DFT results

Q: What does LDA give for rock-salt InP (Fm-3m)?
A: The density of states within about 0.2 eV of the Fermi level is 0.554 states/eV per atom and the mean Fermi velocity is 7.560 10⁵ m/s.

Q: What does PBEsol give for NaMg4As3 (#166)?
A: The volume is 22.9 Å³/atom.

Q: What does Stillinger-Weber (force field) give for CdZn2Te3 (#156) (remark: without LO-TO splitting)?
A: The top optical phonon is 271 cm-1.

Q: What does r2SCAN give for Zn2Cd2SeTe3 (#5) (in the unit cell of Zn2Cd2STe3)?
A: The lowest optical phonon at the zone centre (negative if imaginary) is 41.20 cm⁻¹.

Task: estimate the r2SCAN result for Mg3Sb2O8 (#166) (remark: doubtful: two programs disagree under PBEsol).
Answer: birefringence (extraordinary less ordinary index) 0.060

In the lab, NbN (phase not stated) at ambient pressure shows a band gap of 0 eV (a metal, no gap).
Q: What does TM give for WC-type niobium nitride (at 7.5 GPa)?
A: The calculated band gap is 0.00 eV.

Q: What does r²SCANh give for cubic K2LiAlF6?
A: The calculated band gap is 10.02 eV.

In experiments on SbAl (F-43m), the volume is 28.86 Å³/atom (diffraction).
Q: What does LDA give for rock-salt SbAl (#225)?
A: The volume is 22.6 Å³/atom.